DFT results

According to AM05, Cs₂ZnSn₃Se₈ (P2₁2₁2₁) (remark: it relaxed far from the starting structure) has a calculated smallest direct gap of 1.35 eV. In experiments on Cs2ZnSn3Se8 (P212121), the band gap is 2.12 eV (orthorhombic).

At the vdW-DF3-opt2 level, Zn3P2S8 (P-4n2) shows a calculated smallest direct gap of 2.21 eV. When Zn3P2S8 (P-4n2) is measured, the band gap is 3.12 eV (optical).

According to HISS, wurtzite-derived Zn₂PN₃ (r²SCAN-relaxed geometry) has a calculated smallest direct gap of 5.88 eV.

At the HISS level, yttrium gallium garnet (Y₃Ga₅O₁₂) (r²SCAN-relaxed geometry) shows a calculated smallest direct gap of 6.36 eV. In experiments on it, the band gap is 6.6 eV (garnet, 298 K).

At the MS2 level, NaSb (P21/c) shows a calculated smallest direct gap of 0.82 eV. In experiments on it, the band gap is 0.82 eV.

According to r2SCAN+D4, rutile germanium oxide has a calculated smallest direct gap of 2.60 eV. When it is measured, the band gap is 4.6 eV (rutile, single crystal, spectroscopic ellipsometry).

According to revTPSS, catangasite (P321) has a calculated smallest direct gap of 4.15 eV.

At the DD-RSH-CAM with spin-orbit coupling level, RbPSe₆ (Pca2₁) (geometry: r2SCAN-rVV10) shows a calculated smallest direct gap of 3.04 eV.

According to BEEF-vdW, Tl3AsSe3 (R3m) has a calculated smallest direct gap of 1.11 eV. Experimentally, it has a band gap of 1.3 eV.

At the PBE+D3 level, potassium trihydrogen selenite (Pbcn) shows a calculated smallest direct gap of 4.54 eV. Experimentally, KH3Se2O6 (Pbcn) has an optical gap of 4.9 eV (single crystal, 298 K, approximate value, optical absorption edge).

At the G₀W₀@r2SCAN level, BaLa₂In₂Se₇ (Pbam) (geometry: r2SCAN-rVV10) shows a calculated smallest direct gap of 1.93 eV.

At the LC-ωPBE level, cubic yttrium(III) oxide (r²SCAN-relaxed geometry) shows a calculated smallest direct gap of 10.98 eV. In the lab, it shows a band gap of 5.7 eV.